Calculated properties

| Crystal | Symmetry | Case | Theory | Remark | Result | lab value |
|---|---|---|---|---|---|---|
| ZrTi3Si4 | Pm | neutral Ti vacancy (site 3 of 3), 32-atom cell | DFT (PBEsol) | - | electronic density of states near the Fermi level (within about 0.4 eV) 0.468 states/eV per atom | - |
| yttrium niobate (YNbO4) | P21/c, #14 | - | HSE06@PBE | - | calculated E_gap 4.04 eV | YNbO4 (monoclinic fergusonite, C2/c): band gap 4.55 eV (powder, UV-vis diffuse reflectance) |
| SnGe2STe2 | Cm | (010) surface, 8.4 Å film | HSE06@PBE | - | VBM depth below vacuum 5.03 eV | - |
| MgCd2SeTe2 | P3m1, #156 | - | DFT-LDA | - | calculated E_gap 0.64 eV | - |
| (010)-oriented Ga2Al3P2As3 surface | Cm, #8 | t_film = 7.9 Å | DFT (PBEsol) | - | average nearest-neighbour interatomic distance 2.370 Å; slab thickness d between the centres of the outermost atoms 6.539 Å; minimum atomic pair distance r_min 2.327 Å | - |
| Bi2O2BrCl | Imma, #74 | substitutional Pb impurity at the Bi site (Pb_Bi) (site 2 of 2), sublattice concentration 1/8 | DFT-LDA | doubtful: the moment doesn't fit the electron count, so bands are partly filled on this k-mesh | calculated widest gap in the density of states around E_F 1.859 eV; calculated energy of the lowest unoccupied state relative to the highest occupied state 0.000 eV | - |
| Ti3Pt2NiGe3 | I-4m2 | - | DFT (PBE) | - | lattice parameter a 4.144 Å; c 17.83 Å; calculated density 8.786 g cm⁻³; average nearest-neighbour interatomic distance 2.529 Å; minimum atomic pair distance r_min 2.488 Å | - |
| CuInS2 | P3m1 | (11-20) surface, 5.9 Å film | SCAN | - | calculated E_gap 0.58 eV | bulk CuInS2 (I-42d): band gap 1.53 eV (bulk) |
| K2PtC2 | P-3m1, #164 | - | DFT (r2SCAN) | - | lattice parameter a 5.134 Å; c 5.198 Å; calculated density 4.162 g cm⁻³; average nearest-neighbour interatomic distance 2.103 Å; minimum atomic pair distance r_min 1.267 Å | a = 5.123 Å (298 K, neutron powder diffraction) |
| Si2CO6 | C222, #21 | - | MACE-MPA-0 (machine-learned potential) | - | ΔE_f -2.22 eV atom⁻¹ | - |
| tin(II) metaphosphate (SnP2O6) | R3, #146 | substitutional Si impurity at the P site (Si_P) (site 1 of 2), dopant: Si, 12.5% | vdW-DF-C09 | - | net spin magnetisation per cell 1 μB; highest spin magnetic moment among all atomic sites 0.255 μB | - |
| (11-20)-oriented CoAg surface | P-6m2, #187 | t_film = 6.8 Å | EAM (force field) | - | E_surf 1.29 J m-2 | - |
| (11-20)-oriented Ga5PAs2Sb2 surface | R3m, #160 | t_film = 6.2 Å | LAK | - | CBM depth below vacuum 4.61 eV | - |
| MgZrRuGa | F-43m, #216 | - | DFT (PBEsol) | - | V/N 16.6 Å^3/atom | - |
| indium nitride (InN) | F-43m, #216 | - | DFT (r2SCAN) | - | longitudinal wave velocity of the polycrystalline aggregate 5.575 km s⁻¹; transverse sound velocity v_t of the polycrystalline aggregate 2.828 km s⁻¹; Θ_D (elastic) 377.6 K | InN (wurtzite, P63mc): Debye temperature 660 K (calorimetric, calorimetry) |
| C54 TiSi2 | Fddd | Sc substituting for Ti, 1 in 12 | DFT (PBEsol) | - | electronic density of states near the Fermi level (within about 0.4 eV) 0.383 states/eV per atom | - |